Calculated properties

Task: estimate the HSE06 hybrid DFT result for AgCu₂Ga₅ [Cm] (using the AgCu₂Al₅ cell parameters).
Answer: calculated electronic band gap 0.0 eV

Task: estimate the WC result for CoPtIr₂Si₄ [Pm].
Answer: calculated electronic band gap 0.0 eV

Task: estimate the HSEsol result for Ca₂Co₃Cd [R3̄m].
Answer: calculated electronic band gap 0.0 eV

Q: What does rev-vdW-DF2 give for MnRuCl6 [C2/m]?
A: The calculated electronic band gap is 0.0 eV.

Q: What does HSEsol give for Cd₂Ru₃O₈ [C2/m] (remark: doubtful)?
A: The calculated electronic band gap is 0.6 eV.

Task: estimate the HSEsol result for omega-phase titanium (sheared by +1.2% between the [112̄0] and [11̄00] axes).
Answer: calculated electronic band gap 0.0 eV
In experiments on unstrained Ti (P63/mmc), the band gap is 0 eV (a metal, no gap).

Task: estimate the LDA (VWN) result for NaInS2 [R-3m].
Answer: calculated electronic band gap 1.7 eV
Measurements on it find a band gap of 2.3 eV.

Task: estimate the PBE0 result for PbHgSe₂ [P3m1].
Answer: calculated electronic band gap 1.6 eV

Task: estimate the HSE06 hybrid DFT result for ordered Mg₀.₄Cd₀.₆Se₀.₂Te₀.₈ [I4mm].
Answer: calculated electronic band gap 0.0 eV

Q: What does LAK give for ordered Zn₀.₂₅Cd₀.₇₅S₀.₂₅Te₀.₇₅ [P3m1]?
A: The calculated electronic band gap is 0.6 eV.

Task: estimate the LAK result for K₂PbMnV₂O₈ [P3̄m1].
Answer: calculated electronic band gap 2.6 eV

Task: estimate the r2SCAN+rVV10 result for Mg₃Al₂O₆ [R3m].
Answer: calculated electronic band gap 4.5 eV

Task: estimate the HSEsol result for Mo₂WGe₂ [P4/mbm].
Answer: calculated electronic band gap 0.0 eV

Task: estimate the WC result for SrMg₃SnN₄ [Cm].
Answer: calculated electronic band gap 0.8 eV

Task: estimate the TM result for C₆H₆N₂O₅ [P2₁/c] (at 4 GPa).
Answer: calculated electronic band gap 2.6 eV

Task: estimate the HSE06 hybrid DFT result for SrCa3MgIn3 [R-3m] (R-3m order with 25% unlike pairs).
Answer: calculated electronic band gap 0.0 eV

Q: What does WC give for K₂MoOCl₅ (potassium oxopentachloromolybdate(V)) [I4mm] (-3% uniaxial strain parallel to [100])?
A: The calculated electronic band gap is 0.5 eV.

Task: estimate the HSE06+D3(BJ) result for bismuthinite (bismuth sulfide) (at 6 GPa).
Answer: calculated electronic band gap 1.6 eV
Experimentally, Bi2S3 (orthorhombic, Pnma) at ambient pressure has a band gap of 1.3 eV.

Task: estimate the r2SCANh result for Ag₁₅P₄S₁₆Cl₃ [I4̄3d] (under biaxial strain of -1.5% in the (110) plane) (remark: doubtful: the k-points may have missed a band edge, or a crossing of bands).
Answer: calculated electronic band gap 2.5 eV

Q: What does HSE06 hybrid DFT give for NaCu₂VS₄ [P4̄2m] (+2.4% uniaxial deformation along [110], cell otherwise fixed)?
A: The calculated electronic band gap is 2.0 eV.

Task: estimate the LC-ωPBE result for Cs₃Rb₂CuSbAs [R3m].
Answer: calculated electronic band gap 5.8 eV

Q: What does DD-PBE0 give for C₃H₇PO₂ [P1̄]?
A: The calculated electronic band gap is 7.6 eV.

Task: estimate the AM05 result for Ag₂Au₆GeSb [C2] (using the Ag₂Au₆InSb cell parameters).
Answer: calculated electronic band gap 0.0 eV

Q: What does HSE06 hybrid DFT give for Pd7Tl [Fm-3m] (on the lattice of Pd7Al)?
A: The calculated electronic band gap is 0.0 eV.

Q: What does DD-PBE0 give for HfTiFe3As2 [R3m]?
A: The calculated electronic band gap is 0.9 eV.

Task: estimate the HSE06 hybrid DFT result for In2Ga3P5 [Cm] (+1.2% uniaxial strain along [010]).
Answer: calculated electronic band gap 2.0 eV
As measured, Ga0.6In0.4P (alloy, F-43m) has a band gap of 1.85 eV (approximate, 30-35 nm film made by In ion implantation into GaP(111) and annealing).

Task: estimate the HSE06 hybrid DFT result for Sr₂YTaO₆ (strontium yttrium tantalate) [P2₁/c].
Answer: calculated electronic band gap 5.4 eV
Experimentally, it has a band gap of 4.7 eV (powder, diffuse reflectance).

Q: What does OFR2 give for C14H14PtO16 [P-1]?
A: The calculated electronic band gap is 1.7 eV.

Task: estimate the r2SCAN meta-GGA result for Hf3NbC2Si2 [P3m1] (+4.5% uniaxial strain along [1-100], other dimensions held).
Answer: calculated electronic band gap 0.0 eV

Task: estimate the HSE06 hybrid DFT result for Ag₂CdGeSeTe₃ [Cm] (Cm-type order, 50% pairs of dissimilar atoms).
Answer: calculated electronic band gap 0.6 eV

Task: estimate the r2SCAN meta-GGA result for Ta₃Pt₃Cu₄ [P3m1] (using the Ta₃Co₃Cu₄ cell parameters).
Answer: calculated electronic band gap 0.0 eV

Task: estimate the HSE06+D3(BJ) result for V₂Pt₃S₄Se₆ [P3m1] (under biaxial strain of +1.5% in the (0001) plane).
Answer: calculated electronic band gap 0.0 eV